First-principles data

DFT-PBE run on BeTe (space group F-43m) finished: shear modulus (Hill average) = 40.72 GPa, Young's modulus (Hill average) = 98.64 GPa, elastic constant C11 = 97.43 GPa, elastic constant C12 = 36.64 GPa, elastic constant C44 = 49.53 GPa; vs measured: BeTe (F-43m): C11 89 GPa (film, Raman frequencies of folded acoustic phonons)
DFT-PBEsol run on HfSiO₄ (hafnium silicate) (space group #123), cell parameters taken from HfVO₄ finished: theoretical band gap = 0.0 eV; vs measured: unstrained HfSiO4 (amorphous): band gap 6.0 eV
DFT-PBE run on Cd3Hg2S3Se2 (space group R3m), -0.5% biaxial strain in the (0001) plane finished: strain normal to the (0001) plane = 0.414 %
DFT-r2SCAN run on InSbSe₂Te, ultrathin sheet (remark: doubtful) finished: electron affinity = 5.0 eV
PBE+D3(BJ) run on WMoS₂Se₂ (space group #187) (remark: without LO-TO splitting) finished: highest zone-center phonon = 424 cm⁻¹
PET-OMat-S (machine-learned potential) run on Ga₂NAs (space group #115) finished: volume = 17 Å³ per atom
DFT-PBEsol run on Fe₂O₃ (ferric oxide) (space group #167), (0001) in-plane biaxial strain of +3% (remark: doubtful: the average over energy may be far from the value at the Fermi level itself, and can even change the other way) finished: density of states within about 0.2 eV of the Fermi level = 0.836 states/eV per atom
DFT-PBE run on Sc₃TiN₄ (space group #221) (remark: doubtful) finished: density of states within about 0.2 eV of the Fermi level = 0.162 states/eV per atom
DFT-PBEsol run on MgBi₂TiO₆ (space group #148), (0001) in-plane biaxial strain of -3% finished: energy relative to the unstrained cell = 20.79 meV/atom, mean in-plane stress, positive in tension = -9.154 GPa
DFT-PBEsol run on Pb₂ZrTiO₆ (PZT 50/50) (space group #160) (remark: without LO-TO splitting) finished: highest zone-center phonon = 796 cm⁻¹
PBE0 run on CaCl₂ (calcium chloride) (space group #58), cell parameters taken from CaBr₂ finished: theoretical smallest direct gap = 7.273 eV; vs measured: unstrained CaCl2 (Pnnm): band gap 10.5 eV (single crystal, XPS and quantum yield)
DFT (LDA) run on Mg₂GeSiN₄ (space group #7), [100] axis strained by +2%, remaining dimensions unchanged finished: theoretical band gap = 3.4 eV
DFT-PBEsol run on In₂Al₂PAs₃ (space group #8), under uniaxial strain of -2.4% in the [010] direction finished: longest distance from P to its first shell of neighbours = 2.557 Å, mean transverse strain = 0.650 %
DFT (LDA) run on wurtzite zinc sulfide, wurtzite starting geometry (remark: doubtful: it includes the strain energy of another functional's geometry) finished: energy relative to the P63mc (form 1) structure = 3.07 meV/atom
MACE-MPA-0 (machine-learned potential) run on cubic perovskite magnesium metastannate finished: shear modulus (Hill average) = 81.14 GPa, Young's modulus (Hill average) = 208.9 GPa, elastic constant C11 = 312.2 GPa, elastic constant C12 = 89.83 GPa, elastic constant C44 = 65.58 GPa, Poisson's ratio (Hill average) = 0.288
DFT (LDA) run on MnVAs₂ (space group #164) finished: magnetic moment = 0.7 μB per atom
DFT-r2SCAN run on Fe2HfTiO6 (space group R3), at 4.5 GPa finished: magnetic moment = 0.4 μB per atom
DFT-r2SCAN run on MnFeNi₆ (space group #123) (remark: doubtful: it includes the strain energy of another functional's geometry) finished: formation energy = -0.2 eV per atom
DFT-PBE run on Cd2SSe (space group P3m1) finished: theoretical smallest direct gap = 0.673 eV
MACE-MPA-0 (machine-learned potential) run on PtPdSi2 (space group Pmn21), +0.8% biaxial strain in the (100) plane finished: energy relative to the unstrained cell = 1.187 meV/atom, mean in-plane stress, positive in tension = 1.588 GPa
DFT-PBEsol run on GaTa (space group #194) finished: volume = 22 Å³ per atom
DFT-PBE run on WTaTe₄, ultrathin sheet, isotropic in-plane strain of +1.5% finished: work function = 4.8 eV
MACE-MPA-0 (machine-learned potential) run on NbRu₂Co₃ (space group #156) finished: formation energy = 0.2 eV per atom
DFT-r2SCAN run on SnGe2Si5 (space group P3m1), at 2 GPa finished: volume = 22 Å³ per atom
rev-vdW-DF2 run on Mo₃SnS₈ (space group #187) finished: volume = 19 Å³ per atom
MACE-MPA-0+D3(BJ) (machine-learned potential) run on SnSiO₄ (space group #46) finished: lowest optical phonon at the zone centre (negative if imaginary) = -130.2 cm⁻¹
DFT-PBE run on MgZnO₂ (space group #156) finished: energy relative to the Cm structure = -0.42 meV/atom
PET-OMat-S (machine-learned potential) run on Al₄P₂AsSb (space group #8) finished: lowest optical phonon at the zone centre (negative if imaginary) = 61.89 cm⁻¹
DFT-PBE run on Li₄NbO₄ (space group #87), [100] axis strained by +1.5%, remaining dimensions unchanged finished: density of states within about 0.2 eV of the Fermi level = 0.032 states/eV per atom, energy relative to the unstrained cell = 0.812 meV/atom, uniaxial stress, positive in tension = 1.746 GPa
DFT-PBEsol run on GeFe₂O₄ (space group #227), (111) in-plane biaxial strain of +0.75% finished: density of states within about 0.4 eV of the Fermi level = 0.454 states/eV per atom, spin polarisation near the Fermi level = -98.59 %, largest spin moment on one atom = 3.402 μB, energy relative to the unstrained cell = 0.722 meV/atom; vs measured: GeFe2O4 (Fd-3m): ordered moment 3 μB (for Fe, give or take 0.1, in a non-coplanar order with six propagation vectors, by neutron diffraction, on a single crystal)
DFT-PBE run on CdZnS2 (space group P-4m2), -1.5% biaxial strain in the (001) plane finished: volume = 23 Å³ per atom
PBE+D3(BJ) run on WMoSSe₃ (space group #156), (0001) in-plane biaxial strain of -1.5% finished: theoretical band gap = 0.5 eV